Simulation summary

Calculations on ZrPtS3Se (space group Pm, monoclinic) with r²SCAN+rVV10 yield a shear modulus (Hill average) of 22.58 GPa, a Young's modulus (Hill average) of 56.68 GPa and a Poisson's ratio (Hill average) of 0.255.
With r2SCAN, we obtain for Ba4In (space group I4/m, tetragonal) a bulk modulus of 11 GPa.
Calculations on KRb5Cu2Br4 (space group C2/m, monoclinic) with PBEsol (remark: doubtful) yield a hole mass (harmonic mean over directions) of 1.817 m_e.
With TPSSh, we obtain for MgPb3S4 (space group C2/m) (-1% biaxial strain in the (001) plane) a calculated smallest direct gap of 1.843 eV.
With PBEsol, we obtain for TaIr7 (space group Fm-3m, cubic) a density of states within about 0.2 eV of the Fermi level of 0.790 states/eV per atom.
With HSEsol, we obtain for PtZn7Ni (space group Fmm2, orthorhombic) a volume of 13 Å³ per atom.
Calculations on ZnSc2GeN4 (space group I-42m) with PBEsol yield an electron effective mass of 0.31 electron masses.
Calculations on PNO2F6 (space group C2/m, monoclinic) (-1% (001) biaxial strain) with r²SCAN+D3(BJ) yield a longest distance from F to its first shell of neighbours of 1.621 Å and a strain normal to the (001) plane of 0.755 %.
With r2SCAN, we obtain for IrCo (space group Pm-3m, cubic) (remark: not the ground state) a magnetic moment of 1.7 μB per atom.
Calculations on Sr2SnBr8 (space group C2/m) with revTPSS yield a formation energy of -1.5 eV per atom.
With PBEsol+DMFT, we obtain for Y2Fe17 (space group R-3m, rhombohedral) a largest lasting moment of a d shell in the paramagnet of 1.321 μB, a largest instantaneous moment of a d shell of 2.194 μB and a mass enhancement of the quasiparticles of 2.680.
Calculations on MgAu2Al (space group Fm-3m, cubic) with revTPSS yield a volume of 17 Å³ per atom.
With PBEsol, we obtain for Ag2MgGeS4 (space group I-42m) a formation energy of -0.4 eV per atom.
Calculations on Ca2Cd3Cu2 (space group C2/m, monoclinic) (+1.6% (001) biaxial strain) with vdW-DF3-opt2 yield a density of states within about 0.2 eV of the Fermi level of 0.477 states/eV per atom.
Calculations on Ti2PdAgGa4 (space group Amm2) with r2SCAN yield a density of states within about 0.2 eV of the Fermi level of 0.636 states/eV per atom.
With r2SCAN, we obtain for Lu6ZnAl5 (space group Cmmm) a formation energy of -0.4 eV per atom.
With B3LYP, we obtain for AgIn3Sb2Te2 (space group P-4m2, tetragonal) a calculated smallest direct gap of 0.762 eV.
Calculations on InGaO3 (space group Cmc2_1, orthorhombic) (+1% (010) biaxial strain) with HSE06+D3 yield a calculated band gap of 3.3 eV. Measurements on unstrained InGaO3 (β-Ga2O3 type, C2/m) find a band gap of 3.3 eV (approximate).
With r2SCAN, we obtain for K3CeSb2S8 (space group P2_1/c, monoclinic) a formation energy of -1.1 eV per atom.
Calculations on wolframite-type magnesium molybdate (space group P2/c, monoclinic) with PET-MAD-S 1.6 (machine-learned potential) (remark: without LO-TO splitting) yield a highest zone-center phonon of 873 cm⁻¹.
With r2SCAN, we obtain for Sc2Ir2Al (space group Immm) a volume of 18 Å³ per atom.
With PBEsol, we obtain for HfVO4 (space group I-4m2, tetragonal) a density of states within about 0.2 eV of the Fermi level of 0.551 states/eV per atom, a spin polarisation near the Fermi level of 94.72 % and a largest spin moment on one atom of 0.809 μB.
Calculations on Ba2Pd4AuBi3 (space group P-4m2, tetragonal) with r2SCAN yield a formation energy of -0.7 eV per atom.
Calculations on lead monosulfide (space group P6_3mc, hexagonal) (-1% (0001) biaxial strain) with r²SCAN+rVV10 yield a calculated band gap of 0.7 eV. When unstrained PbS (phase not stated) is measured, the band gap is 0.4 eV (195 K).
Calculations on Ni4Ag3 (space group I4/mmm, tetragonal) with r2SCAN yield a bulk modulus of 145 GPa.
Calculations on Ti4CoPd (space group P4/mmm, tetragonal) with MACE-MPA-0 (machine-learned potential) yield a shear modulus (Hill average) of 46.15 GPa, a Young's modulus (Hill average) of 126.2 GPa, an elastic constant C11 of 242.3 GPa, an elastic constant C12 of 106.8 GPa, an elastic constant C13 of 140.8 GPa and an elastic constant C33 of 172.4 GPa.
Calculations on Cu3AuSn6 (space group R-3m, rhombohedral) (in the Pd3AuSn6 lattice) with vdW-DF-C09 yield a density of states within about 0.2 eV of the Fermi level of 0.446 states/eV per atom.
With vdW-DF, we obtain for Ti5Ru3 (space group Im-3m) a calculated band gap of 0.0 eV.
Calculations on HfPd2In (space group P4/mmm, tetragonal) with r2SCAN yield a density of states within about 0.2 eV of the Fermi level of 0.458 states/eV per atom, a mean Fermi velocity of 4.604 10⁵ m/s, a shear modulus (Hill average) of 37.75 GPa, a Young's modulus (Hill average) of 103.1 GPa, an elastic constant C11 of 175.0 GPa and an elastic constant C12 of 123.3 GPa.
Calculations on C10H9BrClNO2 (space group P2_1, monoclinic) (at 2 GPa) with PET-OMAD-S+D3(BJ) (machine-learned potential) yield a volume of 9 Å³ per atom. As measured, C10H9BrClNO2 (P21) at ambient pressure has a volume of 10.69 Å³/atom (110 K, diffraction).
Calculations on Co2NiAl3 (space group P3m1) with SevenNet-0 (machine-learned potential) yield a lowest optical phonon at the zone centre (negative if imaginary) of 71.08 cm⁻¹.
With PBEsol, we obtain for HfZr2NbS8 (space group I4/mmm, tetragonal) a formation energy of -1.1 eV per atom.